First-principles data

crystal & symmetry & system & theory & remark & result & lab value \\
\hline
Sr2SbBr & R-3m & (11-20) surface, 11.9 Å film & BEEF-vdW & - & specific surface energy 0.6 J m⁻² & - \\
Ba₂TlPCl₂ (11-20) & P-6m2, No. 187 & 8.9 Å film & PBE0@PBE & - & electron affinity 1.7 eV & - \\
Pt5Se2S2 & Pc & - & r²SCAN+SOC & doubtful: it includes the strain energy of another functional's geometry & mixing energy relative to Pt₅Se₄ and Pt₅S₄ in the P21/c structure 5.869 meV atom⁻¹ & - \\
perovskite KTaO₃ & - & - & evGW@r²SCAN & - & calculated largest gap near EF 4.075 eV; calculated energy of the lowest unoccupied state relative to the highest occupied state 4.075 eV & band gap 3.6 eV (powder, diffuse reflectance absorption spectroscopy) \\
Ba-Pd-In compound Ba₂Pd₃In & R-3m, No. 166 & neutral palladium monovacancy (VPd), 24-atom cell & TM & - & N(E) within ~0.4 eV of EF 0.594 states/eV per atom & - \\
Rb₂NbO₃F (100) & I4mm, No. 107 & 6.0 Å film & r²SCAN+D3(BJ) & - & electron affinity 2.9 eV & - \\
AlBP₂ & Pmn2₁, No. 31 & - & MACE-MPA-0 (machine-learned potential) & - & mean atomic volume 16 Å³ per atom & - \\
MnCoPd3Ni3 & P4mm & Mg substituting for Mn, 1 in 4 & GGA-PBEsol & - & N(E) within ~0.4 eV of EF 1.147 states/eV per atom; near-EF spin polarization -49.13 %; net spin magnetization integrated over the cell 29.08 Bohr magnetons; largest local spin magnetic moment μ_spin 3.444 Bohr magnetons & - \\
ordered PdIn₀.₅Al₀.₅ & P4/mmm, No. 123 & - & GGA-PBEsol & - & compression modulus 148 GPa & - \\
barium hafnium titanium oxide (Ba₃HfTi₂O₉) & P-3m1, No. 164 & vanadium replacing titanium, 1 in 4 & r²SCAN & doubtful: the cell's symmetry or starting geometry may have kept it from a lower structure & doped-site bond distance d_avg, averaged over the 6 nearest neighbours 1.969 angstrom & - \\
magnesium nickel oxide (Mg₃NiO₄) & Cmmm, No. 65 & - & SCAN & - & calculated Eg 2.8 eV & - \\
tantalum tin sulfide (TaSn₃S₈) & P2/m, No. 10 & neutral sulfur monovacancy (VS) (site 2 of 4), 24-atom cell & r²SCAN+D3(BJ) & - & mean outward relaxation of the nearest neighbours around the defect -0.089 angstrom; largest host-atom relaxation distance 1.277 angstrom & - \\
Ti-Ta-Ru compound TiTaRu₂ & Cmmm, No. 65 & vanadium replacing titanium (site 2 of 2), 1 in 6 & PBEsol+DMFT & - & largest long-lived d-shell local moment in the paramagnetic state 0.628 Bohr magnetons; maximum instantaneous local moment of a d shell 1.925 Bohr magnetons & - \\
francium tin iodide (Fr₂SnI₄) & - & (100)-oriented film, about 9 Å thick (on the ordered crystal's own axes), with Br for the outermost I & HSE & - & electron affinity 3.0 eV & - \\
CsKLiAlH6 & F-43m & - & SevenNet-0+D3(BJ) (machine-learned potential) & - & mean atomic volume 13 Å³ per atom & - \\
RuSn4 & Ccce & (110) surface, 8.2 Å film & GGA-PBEsol & doubtful & N(E) within ~0.2 eV of EF 0.656 states/eV per atom & - \\
W₃MoS₃Se₅ & Pm, No. 6 & - & GW (G0W0@r²SCAN) & - & calculated largest gap near EF 1.393 eV; calculated energy of the lowest unoccupied state relative to the highest occupied state 1.393 eV & - \\
CaB2SnO6 & R-3 & - & r²SCAN & - & static dielectric constant 9 & - \\
Rh6Al2B & Fm-3m & - & MACE-MPA-0 (machine-learned potential) & - & formation enthalpy -0.6 eV per atom & - \\
Ru-Co-Al compound Ru₇CoAl₈ & Cmmm, No. 65 & neutral cobalt on the aluminum site (CoAl) (next to 8 Ru), 32-atom cell & GGA-PBEsol & - & N(E) within ~0.4 eV of EF 0.801 states/eV per atom; near-EF spin polarization -7.58 %; net spin magnetization integrated over the cell 1.537 Bohr magnetons; largest local spin magnetic moment μ_spin 1.204 Bohr magnetons & - \\
In2CoNiSb2 & - & (11-20) film, about 9 Å thick ({110} on the underlying cubic axes), with Au for the outermost Co & r²SCAN & - & N(E) within ~0.2 eV of EF 0.355 states/eV per atom & - \\
La-Cu-In compound LaCu₁₀In & Pmmm, No. 47 & neutral copper monovacancy (VCu) (site 1 of 5), 24-atom cell, from the pure elements & SCAN+rVV10 & doubtful: it includes the strain energy of another functional's geometry & E_f 0.8 eV & - \\
LiWF6 & Fm-3m & Ca substituting for Li, 1 in 4 & HISS & doubtful: the average over energy may be far from the value at the Fermi level itself, and can even change the other way & N(E) within ~0.4 eV of EF 0.349 states/eV per atom & - \\
Pd4AuCu & - & (110) film, about 12 Å thick, with Cd for the outermost Au & optPBE-vdW & - & N(E) within ~0.2 eV of EF 1.205 states/eV per atom & - \\